Computed values

[DFT (PBEsol)] ilmenite-type ZnSnO3 in R-3: formation energy per atom = -1.59 eV atom⁻¹
[DFT (PBE)] NbWReS6, sheet, -0.5% uniaxial strain in its plane, at right angles to a shortest lattice vector: EA = 4.43 eV
[hybrid DFT (HSE06)] MgPbO2, sheet: computed energy gap = 3.64 eV
[DFT (PBE)] ZrS in P4/nmm (remark: without LO-TO splitting): highest Γ-point phonon frequency = 288 1/cm
[DFT (PBE)] CaY2CrO6 in R-3, (0001) plane strained biaxially by -3%: DOS within ~0.2 eV of EF = 0.561 states/eV per atom, electron spin polarization in an energy window around EF = 100 %, largest on-site spin moment = 1.757 μB
[PBE+D3] Ga3AlN4 in Pm: V/N = 11.4 Å³ per atom
[EAM (force field)] FePt2Cu in Pmmm, uniaxially strained by -1% along [010]: energy difference ΔE with respect to the unstrained lattice = 0.365 meV atom⁻¹, axial stress under uniaxial loading (tensile positive) = -0.881 GPa
[PBE+D3(BJ)] B4 MgO: V/N = 11.9 Å³ per atom [lab value: MgO (Fm-3m): volume = 9.35 Å³/atom (300 K, diffraction)]
[HSE06@PBE] sinoite (Si2N2O), (010) plane strained biaxially by -3.6%: computed direct band gap = 7.135 eV
[DFT (PBEsol)] Sn4GeSi7 in Pm, (001) plane strained biaxially by -2%: unit-cell parameter a = 6.990 Å, lattice constant b = 4.043 Å, lattice constant c = 10.10 Å, crystal density = 4.328 g/cm^3, avg. NN distance rNN = 2.407 Å, shortest Ge nearest-neighbour distance = 2.410 Å
[WC] rutile TiO2 in P42/mnm, +3.6% shear strain between [110] and [001]: computed direct band gap = 1.824 eV [lab value: unstrained TiO2 (rutile, P42/mnm): smallest direct gap = 3.2 eV]
[DFT (LDA)] TiSiO4 in Cmmm (remark: doubtful): lowest optical phonon frequency at Γ (imaginary shown as negative) = 124.5 1/cm, orientationally averaged electronic relative permittivity εr,∞ = 5.726, direction-averaged n(0) = 2.393
[DFT (PBEsol)] K2NiF4-type Ba2SnO4, +3% biaxial strain in (001), no Poisson relaxation: lowest optical phonon frequency at Γ (imaginary shown as negative) = 73.67 1/cm
[PET-OMat-S (machine-learned potential)] PbCdSe2 in P3m1 (remark: without LO-TO splitting): highest Γ-point phonon frequency = 164 1/cm
[DFT (PBE)] AlInGa6Sb8 in F-43m (remark: doubtful: it includes the strain energy of another functional's geometry): formation energy per atom = -0.15 eV atom⁻¹
[DFT (PBE)] cubic perovskite RbMgF3 in Pm-3m: V/N = 14.1 Å³ per atom
[DFT (PBEsol)] SnSiO4 in Cmmm, uniaxially strained by +1.6% along [100]: V/N = 10.0 Å³ per atom
[rVV10] rhombohedral graphite (C) in R-3m, relaxed from R-3m polymorph 1: V/N = 8.9 Å³ per atom [lab value: volume = 8.74 Å³/atom (diffraction)]
[LDA (VWN)] FePt2Ni9 in P4/mmm, +2% biaxial strain in the (110) plane: DOS within ~0.4 eV of EF = 1.336 states/eV per atom, electron spin polarization in an energy window around EF = -48.48 %, largest on-site spin moment = 2.813 μB
[optB88-vdW] Al4ZrC4 in P-3m1: computed energy gap = 0.00 eV
[DFT (PBEsol)] YSc2GaN4 in C2/m, uniaxially strained by -3.6% along [001]: V/N = 11.6 Å³ per atom
[DFT (LDA)] ZrTiCl6 in P-31m (remark: doubtful: it includes the strain energy of another functional's geometry): formation energy per atom = -1.92 eV atom⁻¹
[DFT (PBE)] InGaAl2N4 in P3m1: harmonic average of the effective mass of holes over crystal directions = 0.741 m₀
[GLLB-SC] InTe in R3m: computed direct band gap = 0.618 eV [lab value: InTe (tetragonal TlSe-type, I4/mcm): band gap = 0.4 eV (77 K, scanning tunnelling spectroscopy)]